Task: estimate the LDA (VWN) result for Mg$_2$NH (Fd$\bar{3}$m).
Answer: computed E$_g$ 0.82 eV

Q: What does DFT-HSE06 give for Ti$_3$NbRu$_4$(110) surface (P4/mmm) (8.7 Å film)?
A: The computed E$_g$ is 0.00 eV.

Q: What does DFT-r2SCAN give for the (101) surface of TiZn (P4/mmm) (4.5 Å film)?
A: The computed E$_g$ is 0.00 eV.

Task: estimate the DFT-HSE06 result for LuAgTe$_2$(100) surface (P$\bar{4}$2$_1$m) (6.9 Å film).
Answer: computed E$_g$ 2.22 eV

Task: estimate the DFT-r2SCAN result for Co$_2$Cu$_4$Al (Cm).
Answer: computed E$_g$ 0.00 eV

Q: What does DFT-HSE06 give for K$_2$SrCd$_2$O$_4$(010) surface (C2/m) (3.7 Å film)?
A: The computed E$_g$ is 2.63 eV.

Task: estimate the DFT-PBEsol result for Sc$_2$SbTe(11$\bar{2}$0) surface (P6$_3$/mmc) (6.1 Å film).
Answer: computed E$_g$ 0.00 eV

Q: What does DFT-HSE06 give for Ag$_2$PdO$_2$(110) surface (C2/m) (8.5 Å film)?
A: The computed E$_g$ is 1.08 eV.

Q: What does DFT-HSE06 give for BaCaSi(010) surface (Pnma) (7.5 Å film)?
A: The computed E$_g$ is 0.47 eV.

Q: What does HISS give for Zr$_2$ZnAl(100) surface (I4/mmm) (10.7 Å film)?
A: The computed E$_g$ is 0.00 eV.

Task: estimate the DFT-HSE06 result for BaPbTi$_2$O$_6$ (Pmm2).
Answer: computed E$_g$ 3.31 eV

Q: What does GW (G₀W₀@r2SCAN) give for WMoS2Te2 (Pm)?
A: The computed E$_g$ is 0.88 eV.

Q: What does DFT-HSE06 give for Mg$_3$Sc$_4$Cu(110) surface (P4/mmm) (11.5 Å film)?
A: The computed E$_g$ is 0.00 eV.

Q: What does DFT-HSE06 give for Na$_2$MgSnSe$_4$(100) surface (I$\bar{4}$) (13.8 Å film)?
A: The computed E$_g$ is 2.58 eV.

Q: What does DFT (LDA) give for a thin film exposing the (010) face of Ag$_2$PdF$_4$ (about 9 Å thick (on the ordered crystal's own axes), with Cl for the outermost F)?
A: The computed E$_g$ is 1.03 eV.

Task: estimate the HSE12s+SOC result for SrPd$_2$In(10$\bar{1}$0) surface (R$\bar{3}$m) (8.0 Å film).
Answer: computed E$_g$ 0.00 eV

Q: What does DFT-HSE06 give for RhAu$_4$(110) surface (I4/m) (13.5 Å film)?
A: The computed E$_g$ is 0.00 eV.

Task: estimate the DFT-r2SCAN result for a thin film exposing the (100) face of Y$_4$Ru$_3$Ni (about 7 Å thick ({110} on the underlying cubic axes), with Co for the outermost Ni).
Answer: computed E$_g$ 0.00 eV

Task: estimate the mBEEF result for ScZrS3 (P-6c2).
Answer: computed E$_g$ 0.00 eV

Q: What does DFT-HSE06 give for PdNi$_5$(11$\bar{2}$0) surface (P$\bar{3}$m1) (7.6 Å film)?
A: The computed E$_g$ is 0.00 eV.

Task: estimate the vdW-DF-cx result for a thin film exposing the (100) face of Mn$_3$Ga$_2$Al$_2$ (about 8 Å thick (on the ordered crystal's own axes), with In for the outermost Al).
Answer: computed E$_g$ 0.00 eV

Q: What does DFT-HSE06 give for a thin film exposing the (001) face of Mg$_2$Pd$_2$Ga$_3$ (about 12 Å thick (on the ordered crystal's own axes), with In for the outermost Ga)?
A: The computed E$_g$ is 0.00 eV.

Q: What does DFT-HSE06 give for Hf$_4$Mn(110) surface (I4/m) (10.9 Å film)?
A: The computed E$_g$ is 0.00 eV.

Task: estimate the r2SCAN+D3(BJ) result for C54 titanium disilicide.
Answer: computed E$_g$ 0.00 eV
When it is measured, the band gap is 0 eV (a metal, no gap).

Q: What does DFT-HSE06 give for Ba$_2$AgSi (R3m)?
A: The computed E$_g$ is 0.00 eV.

Q: What does TM give for Al$_5$Se$_8$ (F$\bar{4}$3m)?
A: The computed E$_g$ is 0.00 eV.

Task: estimate the DFT-HSE06 result for Ca$_4$La$_2$As$_3$O$_2$(101) surface (I4/mmm) (4.4 Å film).
Answer: computed E$_g$ 0.00 eV

Q: What does HSE03 give for an isolated sheet of HfVS$_2$Te$_2$?
A: The computed E$_g$ is 0.00 eV.

Task: estimate the PBEsol+D3(BJ) result for an isolated sheet of ordered GaSe$_{0.25}$S$_{0.75}$ (C2/m) (1 layer).
Answer: computed E$_g$ 2.21 eV

Q: What does DFT-HSE06 give for PdNi$_3$In$_6$(11$\bar{2}$0) surface (P3m1) (8.8 Å film)?
A: The computed E$_g$ is 0.00 eV.

Q: What does DFT-r2SCAN give for Ca$_2$AlF$_8$(100) surface (C2/m) (13.1 Å film)?
A: The computed E$_g$ is 0.00 eV.

Q: What does DFT-HSE06 give for Ba$_2$AlSiP(010) surface (P2$_1$/m) (17.3 Å film)?
A: The computed E$_g$ is 0.61 eV.